First-principles data

When Al2CuCo3 in No. 99 is calculated with HSE06 (remark: doubtful: it relaxed to a cell whose proportions differ from the given one's by over 8%), the magnetic moment is 0.9 μ_B/atom.
We ran PBEsol on ordered Sn0.5Si0.5S2 in No. 82 and found that its cell volume per atom is 25 A^3/atom.
When cubic perovskite TlMgF3 is calculated with M06-SX, the theoretical min. direct gap is 5.604 eV.
When ZrTa3N4 in No. 187 is calculated with r2SCAN-L, the E_f is -1.3 eV/atom.
We ran r2SCAN on ScSi2NbO8 in No. 119 and found that its lowest Γ-point phonon frequency excluding acoustic modes (imaginary reported as negative) is 137.7 1/cm, its lattice thermal conductivity at 300 K, averaged over x, y and z is 15.91 W/m·K, its lattice thermal conductivity perpendicular to the c axis at 300 K is 15.14 W/m·K, its phonon thermal conductivity along the c-axis at 300 K is 17.45 W/m·K and its isotropic average of the lattice thermal conductivity tensor at 300 K in the absence of isotopic disorder is 15.95 W/m·K.
We ran r2SCAN on HgZnPt2Hf2 in No. 12 (-0.8% (001) biaxial strain) and found that its maximum first-shell bond length around zinc is 3.206 angstrom and its strain perpendicular to the (001) plane is 0.795 %.
When ordered Pt5Sn0.5Ge0.5 in No. 2 is calculated with PET-OMAD-S (machine-learned potential), the Hill-averaged shear modulus G_H is 40.89 GPa, the modulus of elasticity (Hill average) is 115.8 GPa, the frequency of the highest optical mode at Γ in the computed cell is 203.1 1/cm, the ΔE_mix vs. C2/m Pt5Ge and C2/m Pt5Sn is 15.74 meV atom⁻¹, the Poisson's ratio (Hill) is 0.416 and the polycrystalline longitudinal elastic wave velocity v_l is 3.846 km s⁻¹.
We ran r2SCAN+rVV10 on Mo3S5Te in P3m1 and found that its cell volume per atom is 19 A^3/atom.
We ran r2SCAN-L on BiBaO2I in No. 107 and found that its cell volume per atom is 25 A^3/atom. Measurements on BiBaO2I (Cmcm) find a volume of 24.69 Å³/atom (diffraction).
When platinum diantimonide (PtSb2) in No. 225 is calculated with r2SCAN, the cell volume per atom is 24 A^3/atom. In experiments on PtSb2 (Pa-3), the volume is 22.28 Å³/atom (diffraction).
We ran r2SCAN on trigonal BaSi2 in P-3m1 (+0.75% biaxial strain in the (0001) plane) and found that its cell volume per atom is 26 A^3/atom. Experiment gives unstrained BaSi2 (P-3m1) a volume of 25.20 Å³/atom (diffraction).
We ran r2SCAN on Ni4TiGe3 in Im-3m and found that its calculated density is 8.307 g/cm3, its mean nearest-neighbour (NN) spacing is 2.533 angstrom, its a-axis lattice constant is 5.849 angstrom and its average of the 8 shortest interatomic distances from the Ti site is 2.533 angstrom.